Measurements on La3S4 (I-43d) find a formation enthalpy of -401 kcal/mol (298 K). La3S4 [R-3m, No. 166] was studied in optB88-vdW (remark: doubtful: it includes the strain energy of another functional's geometry), where its heat of formation equals -2.27 eV atom⁻¹.

In2V3Ta3 [I4mm, No. 107] was studied in SOGGA, where its heat of formation equals 0.02 eV atom⁻¹.

Within HSE06 hybrid DFT, Pt3SnZrSe10 [P3m1, No. 156] (remark: doubtful: it includes the strain energy of another functional's geometry) is found to have a heat of formation of -0.67 eV atom⁻¹.

Ta5Mo2 [R-3m] was studied in PET-OMat-S (machine-learned potential), where its heat of formation equals -0.11 eV atom⁻¹.

Within DFT-LDA, TiZrS4 [C2/m, No. 12] is found to have a heat of formation of -1.49 eV atom⁻¹.

Within vdW-DF-cx, Ti2Rh2In [P4/mbm] (remark: doubtful: it includes the strain energy of another functional's geometry) is found to have a heat of formation of -0.63 eV atom⁻¹.

Within r2SCAN meta-GGA, Ga2La4O [I4/mmm, No. 139] is found to have a heat of formation of -1.24 eV atom⁻¹.

Within DFT-LDA, ZnCs2Si [Cmcm, No. 63] (remark: doubtful: it includes the strain energy of another functional's geometry) is found to have a heat of formation of -0.06 eV atom⁻¹.

ReTiS4 [P-3m1, No. 164] was studied in r2SCAN+rVV10 (remark: doubtful: it includes the strain energy of another functional's geometry), where its heat of formation equals -0.91 eV atom⁻¹.

Within r2SCAN+rVV10, SnAsSe [Pnna, No. 52] is found to have a heat of formation of -0.24 eV atom⁻¹.

Within DFT (PBEsol), TaSnSe2 [P63/mmc] is found to have a heat of formation of -0.67 eV atom⁻¹.

Within SevenNet-0 (machine-learned potential), beta-Y2Si2O7 is found to have a heat of formation of -3.26 eV atom⁻¹.

Ba2GeTe3 [P-3m1, No. 164] was studied in DFT (PBEsol), where its heat of formation equals -1.11 eV atom⁻¹.

Within WC, La3AsS3 [P21/m] (remark: doubtful: it includes the strain energy of another functional's geometry) is found to have a heat of formation of -2.00 eV atom⁻¹.

Experimentally, ZrO2 (P21/c) has a formation enthalpy of -3.791 eV/atom (298 K, NIST-JANAF thermochemical tables). Within DFT (PBEsol), ZrO2 [C2/m, No. 12] is found to have a heat of formation of -3.46 eV atom⁻¹.

Within PET-MAD-S 1.6 (machine-learned potential), C3Ge12Si [R3m] is found to have a heat of formation of 0.44 eV atom⁻¹.